Calculated properties

## monoclinic Mo5 W1 in C2/m
r²SCAN results
volume: 15.7 Å³ per atom

## spinel CuV2S4, -3% biaxial strain in (110), no Poisson relaxation
GGA-PBEsol results
remark: doubtful
magnetic moment per atom: 0.02 μB/atom

## monoclinic Ag5 In4 Sn1 in Cm
r²SCAN results
ΔHf: 0.02 eV per atom

## orthorhombic Cu1 F4 Ga1 in Cmmm
GGA-PBEsol results
volume: 12.5 Å³ per atom

## orthorhombic Bi1 O4 Ta1 in Cmmm
GGA-PBE results
volume: 14.5 Å³ per atom
lab value: Bi1 O4 Ta1 (Pnna): volume 13.72 Å³/atom (diffraction)

## Be2Ta in Fd-3m
PET-OMAD-S (machine-learned potential) results
volume: 11.3 Å³ per atom

## VMnNi6 in Pmm2, +4.5% shear strain between [010] and [100]
PW91 results
magnetic moment per atom: 0.46 μB/atom

## tetragonal Br1 Cs1 K1 N1 O8 in I-4m2
LDA results
ΔHf: -0.49 eV per atom

## rhombohedral O3 Ru1 V1 in R3c
GGA-PBE results
volume: 10.1 Å³ per atom

## cubic PbZrO3 in Pm-3m
r²SCAN results
bulk elastic modulus: 172 GPa
lab value: PbZrO3 (orthorhombic (I), Pbam): bulk modulus 154 GPa (K0' fixed at 4, Birch-Murnaghan fit, X-ray diffraction)

## ScGaN2 in P4/mmm
GGA-PBEsol results
D_calc: 5.681 g/cm^3
average distance from each atom to its closest neighbor: 2.179 Å
a-axis length: 3.082 Å
length of lattice vector c: 4.391 Å
⟨d⟩ from the Ga site to its 6 NNs: 2.185 Å

## CsYMn2O6 in P-6m2
GGA-PBE results
volume: 13.2 Å³ per atom

## tetragonal Mo1 N1 Ti1 in I-4m2
GGA-PBEsol results
volume: 11.7 Å³ per atom

## tetragonal Na4 O4 Rh1 in I4/m
MACE-MPA-0 (machine-learned potential) results
remark: without LO-TO splitting
highest-frequency Γ mode without LO–TO splitting: 600 cm^-1

## Cu7Zn in P2/m, -3% uniaxial strain along [100]
MACE-MPA-0 (machine-learned potential) results
volume: 12.2 Å³ per atom

## orthorhombic KNbO3, biaxially strained by -1% in the (100) plane
revPBE results
calculated lowest direct band-gap energy E_dir: 2.616 eV